{"compound": "ZB indium arsenide", "system": "+1.5% uniaxial deformation along [111]", "method": "DFT (PBE)", "remark": "without LO-TO splitting", "highest phonon wavenumber at q = 0 (without LO–TO splitting) [cm-1]": 199, "experiment": "unstrained InAs (F-43m): highest zone-centre phonon 214.8 cm⁻¹"}
{"compound": "AlNbO4 (aluminum niobate)", "space_group": "P-4m2", "method": "HSE06@PBE", "calculated minimum direct band gap [eV]": 4.331}
{"compound": "cubic zirconium dioxide", "method": "PW91", "remark": "doubtful: it includes the strain energy of another functional's geometry", "ΔE relative to Pca21 [meV per atom]": 44.30}
{"compound": "ScAlN2", "space_group": "Cm", "system": "-3% uniaxial deformation along [001]", "method": "DFT (r2SCAN)", "hole eff. mass (directional harmonic avg.) [m_0]": 0.784, "ΔE vs. the undeformed cell [meV per atom]": 1.918, "σ (uniaxial, tension positive) [GPa]": -1.395}
{"compound": "Sr2TiNbO6", "space_group": "P4/mmm", "system": "under biaxial strain of +1.6% in the (110) plane", "method": "WC", "average volume per atom [Å³ per atom]": 12.8}
{"compound": "SnS2 (tin disulfide)", "space_group": "I-42d", "system": "under biaxial strain of +2.4% in the (001) plane", "method": "DFT (PBE)", "ΔE vs. the undeformed cell [meV per atom]": 0.950, "average of the two in-plane principal stresses (tension taken as positive) [GPa]": 0.208}
{"compound": "CuNiSeTe", "space_group": "R3m", "method": "PET-OMat-S (machine-learned potential)", "E_form [eV atom⁻¹]": -0.08}
{"compound": "Ca2SeTe", "space_group": "R3m", "method": "DFT (PBEsol)", "wavenumber of the lowest-lying optical phonon at the Brillouin zone centre (negative if imaginary) [cm-1]": 26.56}
{"compound": "ScGaN2", "space_group": "P-4m2", "method": "SevenNet-0 (machine-learned potential)", "average volume per atom [Å³ per atom]": 13.2}
{"compound": "WMoN2", "space_group": "P3m1", "method": "PET-OMat-S (machine-learned potential)", "average volume per atom [Å³ per atom]": 11.9}
{"compound": "NiPt", "space_group": "P4/mmm", "system": "fixed NiFe cell", "method": "DFT (PBE)", "remark": "doubtful", "magnetic moment [Bohr magnetons per atom]": 0.27, "experiment": "unstrained NiPt (disordered, Fm-3m): saturation moment per atom 0.25 μB (disordered, vibrating sample magnetometer)"}
{"compound": "TiMoCo6", "space_group": "P-6m2", "system": "+1.2% biaxial strain in the (0001) plane", "method": "EAM (force field)", "average volume per atom [Å³ per atom]": 12.6}
{"compound": "Bi2Sc2Se3Te3", "space_group": "Cm", "method": "r2SCAN+D3(BJ)", "average volume per atom [Å³ per atom]": 30.1}
{"compound": "alpha-Ti", "space_group": "P63/mmc", "system": "+0.8% biaxial strain in the (0001) plane", "method": "GFN1-xTB (tight binding)", "remark": "without LO-TO splitting", "highest phonon wavenumber at q = 0 (without LO–TO splitting) [cm-1]": 306}
{"compound": "Hg2SeTe", "space_group": "P-4m2", "system": "-3% uniaxial deformation along [001]", "method": "DFT-LDA", "ΔE vs. the undeformed cell [meV per atom]": 1.615, "σ (uniaxial, tension positive) [GPa]": -0.558}
{"compound": "K2TeI6 (potassium hexaiodotellurate)", "space_group": "Fm-3m", "method": "vdW-DF", "CBM effective mass [m_0]": 0.27}